Task: estimate the PET-OMat-S (machine-learned potential) result for WVB4 (P-6m2).
Answer: polycrystalline shear modulus in the Voigt-Reuss-Hill approximation 218.4 GPa, Hill Young's modulus EH 524.0 GPa, stiffness matrix element C11 567.1 GPa, stiffness matrix element C12 110.4 GPa, stiffness matrix element C13 168.9 GPa and stiffness matrix element C33 593.2 GPa

Task: estimate the MACE-MPA-0 (machine-learned potential) result for Ga3La (Pm-3m).
Answer: polycrystalline shear modulus in the Voigt-Reuss-Hill approximation 39.23 GPa, Hill Young's modulus EH 95.46 GPa, stiffness matrix element C11 100.0 GPa, stiffness matrix element C12 34.23 GPa, stiffness matrix element C44 44.13 GPa and Hill-averaged Poisson ratio 0.217

Q: What does Stillinger-Weber (force field) give for Cd3Hg5S8 (P3m1)?
A: The polycrystalline shear modulus in the Voigt-Reuss-Hill approximation is 29.94 GPa, the Hill Young's modulus EH is 77.97 GPa, the stiffness matrix element C11 is 107.9 GPa, the stiffness matrix element C12 is 46.13 GPa, the stiffness matrix element C13 is 42.39 GPa and the stiffness matrix element C33 is 113.4 GPa.

Q: What does PBEsol give for In4PAsSb2 (P3m1)?
A: The polycrystalline shear modulus in the Voigt-Reuss-Hill approximation is 21.92 GPa, the Hill Young's modulus EH is 57.31 GPa, the stiffness matrix element C11 is 79.80 GPa, the stiffness matrix element C12 is 38.39 GPa, the stiffness matrix element C13 is 28.03 GPa and the stiffness matrix element C33 is 98.20 GPa.

Q: What does PBEsol give for ferroelectric orthorhombic HfO2?
A: The polycrystalline shear modulus in the Voigt-Reuss-Hill approximation is 118.9 GPa and the Hill Young's modulus EH is 304.4 GPa.
In the lab, HfO2 (P21/c) shows a shear modulus of 109.2 GPa (powder, sonic resonance at room temperature). In the lab, HfO2 (phase not stated) shows a Young's modulus of 220 GPa.

Task: estimate the LDA result for Hg3SeTe2 (Imm2) (remark: doubtful).
Answer: polycrystalline shear modulus in the Voigt-Reuss-Hill approximation 14.45 GPa, Hill Young's modulus EH 39.51 GPa, Hill-averaged Poisson ratio 0.367, aggregate compressional wave velocity VP 2.911 km s⁻¹, transverse acoustic velocity vT in polycrystalline form 1.334 km s⁻¹ and Debye temperature from elastic constants 141.1 K

Task: estimate the EAM (force field) result for Al6WTi (C2/m) (remark: doubtful: it relaxed to a cell whose proportions differ from the given one's by over 8%).
Answer: polycrystalline shear modulus in the Voigt-Reuss-Hill approximation 25.55 GPa, Hill Young's modulus EH 69.38 GPa, Hill-averaged Poisson ratio 0.358, aggregate compressional wave velocity VP 4.873 km s⁻¹, transverse acoustic velocity vT in polycrystalline form 2.294 km s⁻¹ and Debye temperature from elastic constants 300.0 K

Q: What does MACE-MPA-0 (machine-learned potential) give for ordered In0.2Ga0.8P (I-4)?
A: The polycrystalline shear modulus in the Voigt-Reuss-Hill approximation is 40.56 GPa, the Hill Young's modulus EH is 103.7 GPa, the stiffness matrix element C11 is 125.0 GPa, the stiffness matrix element C12 is 50.74 GPa, the stiffness matrix element C13 is 57.12 GPa and the stiffness matrix element C33 is 122.0 GPa.

Q: What does GFN1-xTB (tight binding) give for Si3Ge7 (R3m)?
A: The polycrystalline shear modulus in the Voigt-Reuss-Hill approximation is 35.83 GPa, the Hill Young's modulus EH is 92.40 GPa, the stiffness matrix element C11 is 125.4 GPa, the stiffness matrix element C12 is 50.58 GPa, the stiffness matrix element C13 is 43.89 GPa and the stiffness matrix element C33 is 130.7 GPa.

Task: estimate the LDA result for ordered Sn0.2Si0.3Ge0.5 (Imm2).
Answer: polycrystalline shear modulus in the Voigt-Reuss-Hill approximation 51.01 GPa, Hill Young's modulus EH 123.9 GPa, Hill-averaged Poisson ratio 0.214, theoretical Vickers hardness (Hv, empirical model) 7.702 GPa and aggregate compressional wave velocity VP 5.322 km s⁻¹

Q: What does PBE+D3(BJ) give for In5GaSe5S (P3m1)?
A: The polycrystalline shear modulus in the Voigt-Reuss-Hill approximation is 16.27 GPa, the Hill Young's modulus EH is 41.22 GPa, the stiffness matrix element C11 is 70.43 GPa, the stiffness matrix element C12 is 22.30 GPa and the stiffness matrix element C13 is 14.50 GPa.

Task: estimate the PET-OMat-S (machine-learned potential) result for RuMoSi (F-43m).
Answer: polycrystalline shear modulus in the Voigt-Reuss-Hill approximation 78.24 GPa, Hill Young's modulus EH 209.5 GPa, stiffness matrix element C11 292.1 GPa, stiffness matrix element C12 178.6 GPa, stiffness matrix element C44 96.98 GPa and Hill-averaged Poisson ratio 0.339

Q: What does PET-OMat-S (machine-learned potential) give for ordered Ga0.25Al0.75N (P-43m)?
A: The polycrystalline shear modulus in the Voigt-Reuss-Hill approximation is 119.5 GPa, the Hill Young's modulus EH is 295.2 GPa, the stiffness matrix element C11 is 282.0 GPa, the stiffness matrix element C12 is 138.0 GPa, the stiffness matrix element C44 is 167.7 GPa and the Hill-averaged Poisson ratio is 0.235.

Q: What does EAM (force field) give for B2 CoAl (Pm-3m)?
A: The polycrystalline shear modulus in the Voigt-Reuss-Hill approximation is 30.30 GPa, the Hill Young's modulus EH is 84.42 GPa, the stiffness matrix element C11 is 140.5 GPa, the stiffness matrix element C12 is 126.8 GPa, the stiffness matrix element C44 is 71.39 GPa and the Hill-averaged Poisson ratio is 0.393.
Measurements on it find a Young's modulus of 294 GPa (B2).

Q: What does r2SCAN give for GaIn2N2As (Imm2) (remark: doubtful)?
A: The polycrystalline shear modulus in the Voigt-Reuss-Hill approximation is 51.69 GPa, the Hill Young's modulus EH is 134.4 GPa, the Hill-averaged Poisson ratio is 0.300, the theoretical Vickers hardness (Hv, empirical model) is 7.806 GPa, the aggregate compressional wave velocity VP is 5.331 km s⁻¹ and the transverse acoustic velocity vT in polycrystalline form is 2.850 km s⁻¹.

Task: estimate the r2SCAN result for Zn3HgS3Se (P3m1).
Answer: polycrystalline shear modulus in the Voigt-Reuss-Hill approximation 26.83 GPa, Hill Young's modulus EH 71.15 GPa, stiffness matrix element C11 101.6 GPa, stiffness matrix element C12 50.38 GPa and stiffness matrix element C13 43.90 GPa

Task: estimate the MACE-MPA-0 (machine-learned potential) result for NiSiN2 (P3m1).
Answer: polycrystalline shear modulus in the Voigt-Reuss-Hill approximation 53.07 GPa, Hill Young's modulus EH 142.2 GPa, maximum zone-centre vibrational frequency of the computational cell 655.2 cm-1, Hill-averaged Poisson ratio 0.339, aggregate compressional wave velocity VP 6.779 km s⁻¹ and transverse acoustic velocity vT in polycrystalline form 3.343 km s⁻¹

Q: What does SevenNet-0 (machine-learned potential) give for Ge11Sn (P3m1)?
A: The polycrystalline shear modulus in the Voigt-Reuss-Hill approximation is 11.66 GPa, the Hill Young's modulus EH is 32.00 GPa, the stiffness matrix element C11 is 54.85 GPa, the stiffness matrix element C12 is 30.59 GPa, the stiffness matrix element C13 is 33.64 GPa and the stiffness matrix element C33 is 74.72 GPa.

Task: estimate the PBE result for SnBaS2 (R-3m) (constrained to the PbSnS2 lattice).
Answer: polycrystalline shear modulus in the Voigt-Reuss-Hill approximation 28.65 GPa, Hill Young's modulus EH 76.19 GPa, stiffness matrix element C11 110.2 GPa, stiffness matrix element C12 42.89 GPa and stiffness matrix element C13 67.40 GPa

Task: estimate the MACE-MPA-0 (machine-learned potential) result for HfZr4N5 (I4/m).
Answer: polycrystalline shear modulus in the Voigt-Reuss-Hill approximation 128.3 GPa, Hill Young's modulus EH 329.8 GPa, stiffness matrix element C11 464.7 GPa, stiffness matrix element C12 162.6 GPa, stiffness matrix element C13 137.8 GPa and stiffness matrix element C33 493.7 GPa

Task: estimate the SevenNet-0 (machine-learned potential) result for PbNi4BaSi2 (P-6m2).
Answer: polycrystalline shear modulus in the Voigt-Reuss-Hill approximation 23.37 GPa, Hill Young's modulus EH 62.91 GPa, stiffness matrix element C11 136.6 GPa, stiffness matrix element C12 79.43 GPa, stiffness matrix element C13 37.73 GPa and stiffness matrix element C33 76.80 GPa

Task: estimate the GFN1-xTB (tight binding) result for Ru (Fm-3m).
Answer: polycrystalline shear modulus in the Voigt-Reuss-Hill approximation 151.5 GPa, Hill Young's modulus EH 367.8 GPa, structural energy difference ΔE relative to the hcp phase 23.86 meV/atom, Hill-averaged Poisson ratio 0.214, aggregate compressional wave velocity VP 5.904 km s⁻¹ and transverse acoustic velocity vT in polycrystalline form 3.560 km s⁻¹
Measurements on Ru (P63/mmc) find a Young's modulus of 414 GPa (static) and a longitudinal speed of sound of 6728 m/s, or 6.728 km/s (polycrystal, 293 K). Measurements on Ru (hcp, P63/mmc) find a shear modulus of 170 GPa (298 K, annealed), a Poisson's ratio of 0.25 and a transverse speed of sound of 3740 m/s.

Task: estimate the SevenNet-0 (machine-learned potential) result for BAl5As6 (Pmm2).
Answer: polycrystalline shear modulus in the Voigt-Reuss-Hill approximation 33.80 GPa, Hill Young's modulus EH 87.47 GPa, Hill-averaged Poisson ratio 0.294, theoretical Vickers hardness (Hv, empirical model) 5.104 GPa, aggregate compressional wave velocity VP 5.533 km s⁻¹ and transverse acoustic velocity vT in polycrystalline form 2.990 km s⁻¹

Q: What does MACE-MPA-0 (machine-learned potential) give for Al2BiScO6 (R3)?
A: The polycrystalline shear modulus in the Voigt-Reuss-Hill approximation is 86.04 GPa, the Hill Young's modulus EH is 216.3 GPa, the stiffness matrix element C11 is 320.6 GPa, the stiffness matrix element C12 is 135.0 GPa, the stiffness matrix element C13 is 66.18 GPa and the stiffness matrix element C33 is 211.4 GPa.